Simulation summary

[revTPSS] Rh₄Si₅ [P2₁/m]: calculated density = 7.30 g/cc, DOS at the Fermi level = 0.14 per eV per atom; vs expt.: density = 7.32 g/cm³ (Rh4Si5 type)
[DFT-r2SCAN] Au2CdSn [P21/m]: enthalpy of formation = -0.14 eV/atom
[r²SCAN+rVV10] TlLuTe₂ [R3̄m], (0001) facet: surface energy per unit area = 0.33 J m-2
[DFT-r2SCAN] CaTa₂N₄ [Cmcm], neutral vacancy on the nitrogen sublattice (VN): change in net spin moment caused by a single vacancy = 0.00 Bohr magnetons
[DFT-r2SCAN] Al₄C₂SeS [I4̄]: bulk modulus K = 115 GPa
[DFT-r2SCAN] Ca₅Pd₂ [C2/c]: enthalpy of formation = -0.48 eV/atom
[DFT-r2SCAN] Hf5IrAl2 [I4/mcm]: calculated energy gap = 0.00 eV
[DFT-r2SCAN] LaAg₄Ga₂ [Cmmm]: bulk modulus K = 86 GPa
[DFT-r2SCAN] La₂Ni₂In [P4/mbm], (221) facet, no spin: surface energy per unit area = 1.01 J m-2
[r²SCAN+rVV10] AgCdF6 [P-1]: maximum on-site magnetic moment = 0.39 Bohr magnetons, magnetisation μ_0M = 0.00 T, energy by which FM order is favored over the best competing order = -2 meV per magnetic atom
[r²SCAN+rVV10] ZrCuSn [Pnma], (112) surface: work function Φ = 4.33 eV
[G₀W₀@r²SCAN] Sc₄Ti₃O₁₂ [P1̄]: calculated E_g,dir − E_g (G0W0, no excitonic effects) = 0.04 eV
[r²SCAN+U] LiCrMo2O8 [P-1]: calculated density = 4.03 g/cc, energy relative to the most stable decomposition products = 0 meV per atom
[DFT-r2SCAN] Cu2Au5In [I4/mmm]: magnetic moment = 0.00 Bohr magnetons per atom
[DFT-r2SCAN] Ba₂LaPd₉ [R3̄m]: calculated density = 9.52 g/cc, energy relative to the most stable decomposition products = 19 meV per atom, cohesive energy = 4.34 eV/atom, DOS at the Fermi level = 0.45 per eV per atom
[DFT-HSE06] Cd3GaO4 [Pmn21]: average volume per atom = 15.2 Å3/atom
[r²SCAN+rVV10] Sr₂Bi [I4/mmm]: bulk modulus K = 28 GPa
[DFT-r2SCAN] MgPt₁₅Si₂₄ [P3m1], dilute Mg solute (remark: with the Mg on Si): impurity solution enthalpy = -1.31 eV, dissolution energy per dopant atom at saturation = -0.20 eV, ΔV per solute atom = 3.6 Å3, dopant–vacancy binding energy = -0.30 eV
[DFT-r2SCAN] Ca₃Al₂Ge₃ [Pnma], (201) facet: work function Φ = 2.89 eV
[DFT-HSE06] M-YTaO₄ [C2/c]: calculated lowest direct bandgap = 5.87 eV; vs expt.: optical gap = 5.0 eV (single crystal, absorption edge from Tauc plots of polarized transmittance)
[r²SCAN+rVV10] Re₃Ni [P6₃/mmc]: calculated density = 19.03 g/cc, energy relative to the most stable decomposition products = -101 meV per atom, cohesive energy = 7.35 eV/atom, DOS at the Fermi level = 0.34 per eV per atom
[DFT-r2SCAN] K2MgZnF6 [Fm-3m]: bulk modulus K = 81 GPa
[r²SCAN+rVV10] Cd₂BeTe₃ [Cmc2₁]: calculated density = 5.71 g/cc, energy relative to the most stable decomposition products = 13 meV per atom, cohesive energy = 2.83 eV/atom
[DFT-r2SCAN] SrLa4ON4 [I4/mmm]: magnetic moment = 0.00 Bohr magnetons per atom
[the study of adsorption in HSE06+D4 (starting from r²SCAN's structures)] BaPtAs₂ [Cmcm], (010) facet, slab: large: S adsorption energy (HSE06+D4) = -0.357 eV
[DFT-r2SCAN] thortveitite-type Cd₂As₂O₇ [C2/m]: calculated lowest direct bandgap = 2.98 eV
[DFT-r2SCAN] Ta2AuAl3 [P63/mmc], (10-11) surface: surface energy per unit area = 2.13 J m-2
[G0W0 with the Bethe-Salpeter equation (from r²SCAN)] Mg4ZnO5 [C2/m] (remark: estimated for the indirect exciton, with the direct one at 6.41 eV): calculated optical gap E_opt from G_0W_0 plus the Bethe-Salpeter equation = 5.88 eV
[HSE06 without dispersion (on r²SCAN+rVV10's structures)] Bi₂OSe₂ [P4/nmm], scheme: MBD-FI, parts: layers: HSE06 interlayer binding energy without van der Waals correction = 9.9 meV Å⁻²
[DFT-r2SCAN] RbTiTaO₅ [Pnma]: elongation of the equilibrium crystal habit = 1.07, degree of flatness of the equilibrium particle shape = 2.22, area fraction of the dominant facet family in the Wulff shape = 53 %, mean surface energy of the equilibrium morphology = 0.54 J m-2, nanoparticle formation energy (size 5 nm) = -2.984 eV/atom, sphericity of the Wulff shape = 0.79
[DFT-r2SCAN] Tb₆PdSe₅ [C2/m]: calculated density = 8.31 g/cc, energy relative to the most stable decomposition products = -21 meV per atom, DOS at the Fermi level = 0.29 per eV per atom
[DFT-r2SCAN] BaSb2O6 [P-31m], (0001) surface: surface energy per unit area = 0.84 J m-2